crystal & symmetry & theory & average volume per atom [Å^3/atom] & measured \\
\hline
orthorhombic CuPd$_{2}$Zr & Pmmn, #59 & MACE-MPA-0 (machine-learned potential) & 16 & - \\
tetragonal Sn$_{2}$GaMgBa & I$\bar{4}$m2, #119 & PET-OMAD-S (machine-learned potential) & 28 & - \\
TaMo6 & R-3 & EAM (force field) & 16 & - \\
tetragonal AuLa$_{5}$ & P4/mmm, #123 & r2SCAN meta-GGA & 33 & - \\
Ca2TeCl2 & P-3m1 & r2SCAN meta-GGA & 28 & - \\
monoclinic HfS$_{2}$Br$_{2}$ & C2/m, #12 & HSE06+D3 & 27 & - \\
rhombohedral AuCs$_{5}$P$_{2}$ & R$\bar{3}$m, #166 & HSE06 hybrid DFT & 39 & - \\
tetragonal Rh$_{4}$Sc$_{4}$Y$_{5}$ & I4/m, #87 & r2SCAN meta-GGA & 23 & - \\
monoclinic Sn$_{3}$Y$_{4}$Si$_{5}$ & C2, #5 & DFT (PBEsol) & 22 & - \\
tetragonal ScGdSb & P4/nmm, #129 & DFT (PBEsol) & 25 & - \\
tetragonal Al$_{3}$NiPtRu & P4mm, #99 & DFT (PBEsol) & 13 & - \\
rhombohedral AuLiH$_{2}$ & R$\bar{3}$m, #166 & r2SCAN meta-GGA & 11 & - \\
Na2TlPS4 & I-42m & r2SCAN meta-GGA & 25 & - \\
Cd6SnO8 & Fm-3m & SevenNet-l3i5 (machine-learned potential) & 14 & - \\
monoclinic Pd$_{4}$Ru$_{3}$ & C2/m, #12 & DFT (PBEsol) & 14 & - \\
triclinic MoVW$_{2}$S$_{2}$Te$_{5}$Se & P1, #1 & rev-vdW-DF2 & 23 & - \\
trigonal Ti$_{2}$ScCa$_{3}$O$_{9}$ & P$\bar{3}$m1, #164 & SevenNet-0 (machine-learned potential) & 13 & - \\
rhombohedral Zn$_{3}$Hg$_{2}$Te$_{5}$ & R3m, #160 & DFT (PBEsol) & 30 & - \\
TiAl & R-3m & EAM (force field) & 18 & - \\
orthorhombic ZnAg$_{2}$GeSe$_{3}$Te & Amm2, #38 & r2SCAN meta-GGA & 26 & - \\
TiNbNi & Ima2 & r2SCAN meta-GGA & 15 & - \\
rhombohedral Zn$_{5}$SSe$_{3}$Te & R3m, #160 & DFT (PBEsol) & 23 & - \\
orthorhombic Zr$_{3}$PAs & Cmcm, #63 & r2SCAN meta-GGA & 20 & - \\
monoclinic RuLa$_{6}$Te$_{5}$ & C2/m, #12 & PET-OMat-S (machine-learned potential) & 34 & - \\
monoclinic In$_{3}$Al$_{3}$Ga$_{4}$P$_{4}$Sb$_{6}$ & Cm, #8 & DFT (PBEsol) & 27 & - \\
orthorhombic Rh$_{2}$PbSnBa$_{2}$Ge$_{4}$ & Amm2, #38 & BEEF-vdW & 24 & - \\
Hf2MoWO10 & Pm & r2SCAN meta-GGA & 13 & - \\
trigonal TaZr$_{2}$SiC$_{4}$ & P3m1, #156 & r2SCAN+rVV10 & 14 & - \\
rhombohedral HgSrO$_{2}$ & R$\bar{3}$m, #166 & r2SCAN meta-GGA & 20 & HgSrO2 (P3221): volume 20.14 Å³/atom (diffraction) \\
monoclinic CoZnTe$_{2}$O$_{6}$ & P2$_{1}$/c, #14 & N12 & 12 & - \\
tetragonal AgPtW & P4/nmm, #129 & PET-MAD-S 1.6 (machine-learned potential) & 16 & - \\
orthorhombic HgCd$_{3}$Se$_{4}$ & Pmc2$_{1}$, #26 & PET-OMAD-S (machine-learned potential) & 28 & - \\